When B2 NiAl (Pm-3m) is calculated with MS2, the density of states N(E) averaged over approximately E$_F$ ± 0.2 eV is 0.410 states/eV per atom and the mean Fermi velocity ⟨v$_F$⟩ is 7.062 10⁵ m/s.
We ran LDA on CdHgS$_2$ (P-6m2) and found that its cell volume per atom is 25.5 A^3/atom.
When CsPbFBr$_2$ (P4/mmm) (under uniaxial strain of -2.25% in the [110] direction) is calculated with LDA, the reciprocal of the direction-averaged inverse hole effective mass is 0.155 m₀, the E$_{strained}$ − E$_{unstrained}$ is 0.831 meV/atom and the σ (uniaxial, tension positive) is -0.334 GPa.
When anatase-type ZrO2 (I41/amd) (on the lattice of SnO2) is calculated with GW (G0W0 from PBE), the calculated E$_g$ (direct) is 5.812 eV. Experimentally, unstrained ZrO2 (monoclinic, P21/c) has a smallest direct gap of 5.3 eV (electron energy loss spectroscopy).
When Tl$_3$AsSe$_2$S (Cm) (under uniaxial strain of -1.6% in the [001] direction) is calculated with PBE0@PBE, the calculated VBM–CBM gap is 2.08 eV.
When Li$_6$CS (P-6m2) is calculated with GGA-PBE, the formation enthalpy is -0.30 eV atom⁻¹.
When BaPbHf$_2$O$_6$ (P4/mmm) (pressurized to 10 GPa) is calculated with rSCAN, the calculated VBM–CBM gap is 4.21 eV.
When CaSc$_2$Si$_2$ (P4mm) is calculated with HSE06, the calculated E$_g$ (direct) is 1.026 eV.
When LaPbAlTiO6 (F-43m) is calculated with B3LYP, the calculated E$_g$ (direct) is 4.441 eV.
When Ni3Ag3Sn2 (Pm) is calculated with AM05, the calculated VBM–CBM gap is 0.00 eV.
We ran PBE+D3(BJ) on WMoO$_4$ (Cm) (pressurized to 3 GPa) and found that its longest Mo–neighbour distance in the first coordination sphere is 2.054 Å and its ΔV/V$_0$ is -4.197 %.
We ran GFN1-xTB (tight binding) on Ge$_3$C (P6$_3$mc) and found that its C44 is 36.30 GPa.
We ran PBE+U on K$_3$MnF$_7$ (P4/mbm) and found that its net magnetic moment μ is 0.27 μB/atom.
When rock-salt hafnium carbide (Fm-3m) is calculated with GGA-PBE, the ρ is 12.52 g/cm^3, the mean NN distance is 2.329 Å, the lattice parameter a is 4.658 Å and the mean bond length between the C site and its 6 nearest neighbours is 2.329 Å. Measurements on it find a density of 12.7 g/cm³ (cubic) and a = 4.641 Å.
We ran GGA-PBE on PtNiGe$_2$ (Pmc2$_1$) (remark: doubtful: it includes the strain energy of another functional's geometry) and found that its formation enthalpy is -0.36 eV atom⁻¹.
When Mg3ZnTe4 (Cmmm) (+3% uniaxial strain along [001]) is calculated with HSE06@PBE, the calculated VBM–CBM gap is 0.70 eV.
We ran LDA on HgH$_2$ (mercury dihydride) (P4$_2$/mnm) and found that its Voigt–Reuss–Hill shear modulus is 9.17 GPa, its polycrystalline Young's modulus (Hill) is 24.35 GPa, its C11 is 27.23 GPa, its C12 is 22.53 GPa and its C13 is 18.15 GPa.
We ran optB88-vdW on Cd$_3$ZnS$_4$ (Cm) (under uniaxial strain of -1.2% in the [100] direction) and found that its cell volume per atom is 24.5 A^3/atom.
We ran GGA-PBE on TiMoCN (Cm) and found that its density of states N(E) averaged over approximately E$_F$ ± 0.4 eV is 0.393 states/eV per atom.
When TaPO$_5$ (C2/c) (with the lattice vectors of VPO$_5$) is calculated with WC, the calculated E$_g$ (direct) is 3.887 eV.
When WP2 (Cmc21) (-1.2% biaxial strain in the (001) plane) is calculated with GGA-PBE, the cell volume per atom is 14.7 A^3/atom. In experiments on unstrained WP2 (Cmc21), the volume is 14.64 Å³/atom (diffraction).
When NiRu (P4/mmm) (on the lattice of NiFe) is calculated with WC, the density of states N(E) averaged over approximately E$_F$ ± 0.2 eV is 1.140 states/eV per atom, the mean Fermi velocity ⟨v$_F$⟩ is 4.265 10⁵ m/s and the maximum local spin moment is 0.000 μ_B.
We ran GGA-PBE on Li$_4$CuCoO$_4$ (P2/m) (+1% biaxial strain parallel to (001)) and found that its maximum local spin moment is 0.992 μ_B, its E$_{strained}$ − E$_{unstrained}$ is 1.140 meV/atom and its average in-plane stress (tensile positive) is 2.221 GPa.
When Cu$_2$SeP (R-3m) is calculated with MACE-MPA-0 (machine-learned potential) (remark: without LO-TO splitting), the maximum zone-center phonon frequency (no LO-TO splitting) is 177 1/cm.
We ran r²SCAN on α-quartz silica (P3$_2$21) (+1.2% biaxial strain parallel to (0001)) and found that its CBM effective mass is 0.50 m₀. Measurements on SiO2 (amorphous) find an electron mass of 0.5 m_e (film, tunnelling effective mass, thermally grown thin oxide, Fowler-Nordheim tunnelling).
When half-Heusler TiNiGe (F-43m) is calculated with GGA-PBEsol (remark: without LO-TO splitting), the maximum zone-center phonon frequency (no LO-TO splitting) is 291 1/cm.
When Ba$_3$PbHf$_2$O$_9$ (P4/mmm) is calculated with HSE06@PBE, the calculated VBM–CBM gap is 2.07 eV.
We ran PET-MAD-S 1.6 (machine-learned potential) on HfP$_2$S$_6$ (Fdd2) and found that its Voigt–Reuss–Hill shear modulus is 6.39 GPa, its polycrystalline Young's modulus (Hill) is 16.41 GPa, its ν (Hill average) is 0.284, its longitudinal wave speed c$_L$ in a polycrystal is 2.701 km s⁻¹, its transverse acoustic velocity v$_T$ in polycrystalline form is 1.484 km s⁻¹ and its elastic Debye temperature θ$_D$ is 163.2 K.
When Mg2GeSiO6 (R3) is calculated with GW (G0W0 from PBE), the calculated E$_g$ (direct) is 7.478 eV.
We ran GGA-PBEsol on Ti$_3$MoSi$_8$ (C222) and found that its longest Si–neighbour distance in the first coordination sphere is 3.190 Å.
We ran PET-MAD-S 1.6 (machine-learned potential) on CuInSn$_2$P$_4$ (I-4) and found that its bulk modulus is 68 GPa.
We ran PET-OMAD-S (machine-learned potential) on Cu$_2$InGaO$_4$ (C2/m) (under uniaxial strain of +2% in the [001] direction) and found that its cell volume per atom is 12.4 A^3/atom.